First-principles data

We ran DFT-PBEsol on InGa$_{3}$O$_{6}$ (space group R3) ((0001) biaxial strain, ε = +1.2%) and found that its out-of-plane strain normal to (0001) is -0.969 %.
When GaAl2Bi3 (space group Imm2) is calculated with SevenNet-l3i5+D3(BJ) (machine-learned potential), the mean atomic volume is 32.4 Å³ per atom.
When ScGaAl$_{2}$N$_{4}$ (space group Pm) is calculated with DFT-PBE (remark: doubtful), the harmonic mean of the directional hole effective masses is 1.562 m_e.
When Ti$_{2}$Ta$_{2}$Ru$_{5}$Ni (space group P4mm) (-2.4% [100] uniaxial strain) is calculated with DFT-PBEsol, the density of states within about 0.2 eV of the Fermi energy is 0.735 states/eV per atom, the spin polarization near the Fermi level is -16.80 %, the max. atomic spin moment m$_{s}$ is 0.343 μ_B, the strain-induced change in total energy is 7.108 meV atom⁻¹ and the uniaxial stress σ (positive in tension) is -6.566 GPa.
When GdCo$_{4}$B$_{4}$ (space group P4$_{2}$/nmc) is calculated with PBE+U, the calculated E$_{CBM}$ − E$_{VBM}$ over the mesh k-points only (may exceed the true E$_{g}$, taken as 0 if below 0.1 eV) is 0.00 eV.
When AlB$_{7}$N$_{8}$ (space group Cm) is calculated with r2SCAN+D3(BJ) (remark: doubtful), the harmonic mean of the directional hole effective masses is 1.069 m_e.
When TiO$_{2}$ (titanium(IV) oxide) (space group P4$_{2}$/nmc) is calculated with GW (G0W0@LDA), the calculated smallest direct gap is 3.926 eV. As measured, TiO2 (anatase, I41/amd) has a smallest direct gap of 3.98 eV (experiment quoted from earlier work).
When PbSnS$_{2}$ (space group R-3m) is calculated with DFT-PBEsol, the mean atomic volume is 24.6 Å³ per atom.
We ran GLLB-SC on Mg$_{2}$TiGeO$_{6}$ (space group R3) (pressurized to 20 GPa) (remark: doubtful) and found that its conduction-band effective mass is 2.32 m_e.
When 4H-germanium (space group P6$_{3}$/mmc) (-4.5% biaxial (0001) strain at constant perpendicular cell length) is calculated with PBE0, the calculated bandgap is 1.28 eV.
We ran DFT-PBE on TiPd$_{3}$Si$_{3}$Ge (space group Pm) and found that its calculated bandgap is 0.00 eV.
When eskolaite (chromic oxide) ((10-10) biaxial strain, ε = +1%) is calculated with r2SCAN+rVV10, the max. atomic spin moment m$_{s}$ is 2.799 μ_B. As measured, unstrained Cr2O3 (corundum, R-3c) has an ordered moment of 2.8 μB (for Cr, neutron diffraction).
When HfS$_{2}$ (hafnium(IV) sulfide) (space group Pa-3) is calculated with DFT-PBE (remark: without LO-TO splitting), the maximum zone-center phonon frequency (no LO-TO splitting) is 344 cm-1. Measurements on HfS2 (P-3m1) find a highest zone-centre phonon of 336 cm⁻¹ (single crystal, Raman scattering).
We ran DFT (LDA) on InSnTe$_{2}$ (space group P4/mmm) ((001) biaxial strain, ε = -0.5%) (remark: without LO-TO splitting) and found that its maximum zone-center phonon frequency (no LO-TO splitting) is 104 cm-1.
We ran DFT-PBE on Zn2SnGeO6 (space group R3) (-2% biaxial strain in the (0001) plane) and found that its unit cell dimension a is 5.110 angstrom, its lattice parameter c is 14.31 angstrom, its theoretical density is 6.434 g/cc, its average nearest-neighbor distance ⟨d$_{NN}$⟩ is 1.957 angstrom, its shortest Zn–neighbor distance in the first coordination shell is 2.002 angstrom and its largest Zn–ligand distance in the first coordination shell is 2.263 angstrom.
We ran DFT-PBEsol on Cu3TaTe4 (space group P-43m) and found that its theoretical density is 7.267 g/cc, its average nearest-neighbor distance ⟨d$_{NN}$⟩ is 2.587 angstrom, its unit cell dimension a is 5.863 angstrom and its average distance from the Te site to its 4 nearest neighbors is 2.596 angstrom. Experiment gives it a = 5.93 Å (X-ray diffraction).
We ran BLYP on CdSiMoO6 (space group P312) and found that its mean atomic volume is 12.1 Å³ per atom.
When Sc$_{2}$ZrAs$_{2}$Se$_{2}$ (space group Pmmm) ((001) biaxial strain, ε = -1%) is calculated with DFT (LDA), the unit cell dimension a is 5.228 angstrom, the unit-cell edge length b is 5.241 angstrom, the lattice parameter c is 5.323 angstrom, the theoretical density is 5.567 g/cc, the average nearest-neighbor distance ⟨d$_{NN}$⟩ is 2.615 angstrom and the shortest Sc–neighbor distance in the first coordination shell is 2.614 angstrom.
We ran RPBE on Ba$_{2}$HfTe$_{4}$ (space group I4/mmm) and found that its C$_{44}$ is 10.89 GPa, its ν$_{VRH}$ is 0.319, its polycrystalline longitudinal sound velocity is 3.219 km s⁻¹, its shear sound speed (polycrystalline) is 1.660 km s⁻¹ and its Debye temperature from elastic constants is 162.0 K.
We ran DFT-PBE on Co$_{3}$NiSi$_{8}$ (space group Pm-3m) ((110) biaxial strain, ε = -1.5%) and found that its theoretical density is 5.026 g/cc, its average nearest-neighbor distance ⟨d$_{NN}$⟩ is 2.297 angstrom, its shortest Co–neighbor distance in the first coordination shell is 2.295 angstrom, its largest Co–ligand distance in the first coordination shell is 2.316 angstrom and its out-of-plane strain normal to (110) is 1.223 %.
We ran SCAN on SnMoS$_{2}$Se$_{2}$ (space group P3m1) ((0001) biaxial strain, ε = +1.5%) and found that its density of states within about 0.4 eV of the Fermi energy is 0.172 states/eV per atom.
We ran DFT-PBE on K2NiF4-type Sr$_{2}$ZrO$_{4}$ ((001) biaxial strain, ε = +1.6%) and found that its mean atomic volume is 16.1 Å³ per atom.
We ran PBE+D3(BJ) on CdCl$_{2}$ (cadmium dichloride) (space group R-3m) (sheared by +3% between the [0001] and [1-100] axes) and found that its strain-induced change in total energy is 0.373 meV atom⁻¹ and its shear stress σ$_{s}$ is 0.161 GPa.
We ran DFT-PBE on Ni$_{4}$GeSi$_{3}$ (space group P2$_{1}$) and found that its mean atomic volume is 12.6 Å³ per atom.
We ran DFT (LDA) on TaWMo2S8 (space group Pmm2) (+3.6% uniaxial strain along [100]) and found that its calculated bandgap is 0.00 eV.
When Pb$_{3}$SnRu$_{2}$O$_{9}$ (space group P4/mmm) ((001) biaxial strain, ε = +4.5%) is calculated with r2SCAN+rVV10, the calculated bandgap is 0.00 eV.
When PbMgFeH$_{6}$ (space group F-43m) is calculated with revPBE, the harmonic mean of the directional hole effective masses is 2.852 m_e.
We ran DFT-PBE on In7Sn (space group P-6m2) (remark: doubtful) and found that its density of states within about 0.2 eV of the Fermi energy is 0.529 states/eV per atom.
When GdScTe$_{2}$ (space group R-3m) is calculated with SCAN (remark: doubtful), the density of states within about 0.2 eV of the Fermi energy is 0.646 states/eV per atom and the spin polarization near the Fermi level is -10.24 %.
When Ga$_{4}$TeSe$_{2}$S (space group R3m) is calculated with PET-MAD-S 1.6+D3(BJ) (machine-learned potential), the G$_{VRH}$ is 20.09 GPa, the Young's modulus (Voigt–Reuss–Hill average) is 49.91 GPa, the C$_{11}$ is 94.62 GPa, the C$_{12}$ is 24.44 GPa, the C$_{13}$ is 10.97 GPa and the C$_{33}$ is 39.20 GPa.
We ran PET-OMat-S (machine-learned potential) on K$_{2}$LiMnF$_{6}$ (space group Fm-3m) and found that its mean atomic volume is 13.5 Å³ per atom.
When HfNiGe (space group F-43m) is calculated with MACE-MPA-0+D3(BJ) (machine-learned potential), the lowest optical phonon frequency at Γ (imaginary shown as negative) is 190.0 cm-1.